First-principles data

Task: estimate the DFT-r2SCAN result for MoCr₄ in I4/m.
Answer: formation energy 0.10 eV/atom

Task: estimate the DFT-r2SCAN result for Ag₂MgSiSe₂S₂ in C2.
Answer: formation energy -0.68 eV/atom

Task: estimate the DFT-r2SCAN result for Ba4Cu2Sc2O9 in Fmmm.
Answer: formation energy -2.70 eV/atom

Task: estimate the DFT-r2SCAN result for B1 zirconium nitride (no spin).
Answer: formation energy -1.94 eV/atom
When ZrN (Fm-3m) is measured, the formation enthalpy is -87 kcal/mol, or -1.89 eV/atom (298 K).

Q: What does DFT-HSE06 give for SrTiSi₂O₇ in Cmcm?
A: The formation energy is -3.09 eV/atom.

Q: What does r2SCAN+rVV10 give for ScTi₂Sn in Cmcm (no spin)?
A: The formation energy is -0.35 eV/atom.

Q: What does PBE0 give for stannous fluoride (SnF₂) in Fm3̄m?
A: The formation energy is -2.16 eV/atom.
In experiments on SnF2 (C2/c), the formation enthalpy is -648.5 kJ/mol (298.15 K).

Task: estimate the r2SCANh result for chromium(II) orthosilicate (Cr₂SiO₄) in Fddd.
Answer: formation energy -2.45 eV/atom

Q: What does DFT-r2SCAN give for thorium oxytelluride (ThOTe) in P4/nmm?
A: The formation energy is -2.90 eV/atom.

Q: What does r2SCAN+rVV10 give for InGa3As4 in P-43m?
A: The formation energy is -0.40 eV/atom.

Task: estimate the DFT-HSE06 result for BaMn₂O₃ in Immm.
Answer: formation energy -2.17 eV/atom

Task: estimate the r2SCAN+rVV10 result for Mg₄Te₃Se in P4̄m2.
Answer: formation energy -1.12 eV/atom

Task: estimate the DFT-r2SCAN result for Sr7Al12TaO24Se2 in P1.
Answer: formation energy -3.10 eV/atom

Task: estimate the DFT-HSE06 result for GeO in P212121.
Answer: formation energy -1.09 eV/atom
When GeO (phase not stated) is measured, the formation enthalpy is -261.9 kJ/mol (298.15 K, brown form).

Task: estimate the r2SCAN+rVV10 result for Rb₂Pb₂Se₃ in I2₁3.
Answer: formation energy -0.89 eV/atom

Q: What does DFT-r2SCAN give for Ca₃Zn₂P₄ in C2/m?
A: The formation energy is -1.02 eV/atom.

Task: estimate the DFT-r2SCAN result for LiSc3Ru2 in P4/mmm.
Answer: formation energy -0.45 eV/atom

Task: estimate the r2SCANh result for In₇Ga₂₄BN₃₂ in P4̄3m.
Answer: formation energy -0.48 eV/atom

Task: estimate the DFT-HSE06 result for In₇OsV₈O₃₂ in C2/m.
Answer: formation energy -2.06 eV/atom

Task: estimate the DFT-r2SCAN result for MnNi4Ga3 in R-3m.
Answer: formation energy -0.37 eV/atom

Task: estimate the DFT-r2SCAN result for B2 nickel beryllide.
Answer: formation energy -0.46 eV/atom

Q: What does DFT-HSE06 give for PdZrF6 in Fm-3m?
A: The formation energy is -2.98 eV/atom.

Q: What does DFT-r2SCAN give for ThUCu4Si4 in P4/mmm?
A: The formation energy is -0.51 eV/atom.

Q: What does DFT-r2SCAN give for Y₂ZrO₅ in P2₁/c?
A: The formation energy is -3.81 eV/atom.

Task: estimate the DFT-r2SCAN result for Ti₂TaSi₂ in P4/mbm.
Answer: formation energy -0.79 eV/atom

Task: estimate the DFT-r2SCAN result for Zr2Fe3Si in P63/mmc.
Answer: formation energy -0.46 eV/atom

Task: estimate the DFT-r2SCAN result for CdGa₁₀O₁₆ in R3m.
Answer: formation energy -1.98 eV/atom

Task: estimate the DFT-HSE06 result for CuMg2InSe4 in I-42m.
Answer: formation energy -0.99 eV/atom

Q: What does DFT-HSE06 give for lanthanum heptatantalate (LaTa₇O₁₉) in P6̄c2?
A: The formation energy is -3.06 eV/atom.

Q: What does HSE06+D3 give for Cu2ZnSiSe3S in Cm?
A: The formation energy is -0.55 eV/atom.

Task: estimate the DFT-HSE06 result for Hg₃In₂Se₆ in R3.
Answer: formation energy -0.47 eV/atom

Task: estimate the DFT-r2SCAN result for marcasite-type ruthenium diantimonide.
Answer: formation energy -0.29 eV/atom
Experimentally, RuSb2 (Pnnm) has a formation enthalpy of -50.4 kJ/mol (give or take 0.016, by direct synthesis calorimetry).